- film of Fm$\bar{3}$m Al(100) on P4$_{2}$/nmc HfO$_{2}$(001): r2SCAN+rVV10 (remark: this method failed a lab check: work of separation) work of separation 1.08 J/m²
- I4$_{1}$/amd ScVO$_{4}$(101)/P4$_{2}$/mnm TiO$_{2}$(110) heterojunction, lattice match 3: r2SCAN+rVV10 with HSE06 band edges valence offset (film less substrate) -0.111 eV, conduction offset (film less substrate) 0.654 eV
- CaI$_{2}$/Mo$_{0.5}$W$_{0.5}$Te$_{2}$ van der Waals heterostructure: r2SCAN+rVV10 with HSE06 band edges electron barrier from the lower sheet into the upper 1.16 eV
- rutile NbO2 (P42/mnm): r2SCAN volume 11.8 Å³ per atom; vs observed: NbO2 (I41/a): volume 11.72 Å³/atom (diffraction)
- Pnma GeSe(100)/I4/mmm Nd$_{2}$O$_{2}$Te(101) heterojunction: r2SCAN+rVV10 with HSE06 band edges (remark: 4f levels left out) valence offset (film less substrate) -0.383 eV, conduction offset (film less substrate) -1.22 eV
- film of Fm$\bar{3}$m Au(111) on I$\bar{4}$2d ZnSnSb$_{2}$(110): r2SCAN+rVV10 (remark: this method failed a lab check: work of separation) work of separation 1.43 J/m²
- F-43m ZnSe(111)A on Pnma BaSi2O5(100): r2SCAN+rVV10 with HSE06 band edges valence offset (film less substrate) 2.39 eV, conduction offset (film less substrate) -1.95 eV
- C2/m Pt3Si(10-1) on Pnnm PtO2(100): r2SCAN+rVV10 with HSE06 band edges (remark: this method failed a lab check: a barrier's change between two metals on one substrate) electron barrier 0.714 eV, hole barrier 1.40 eV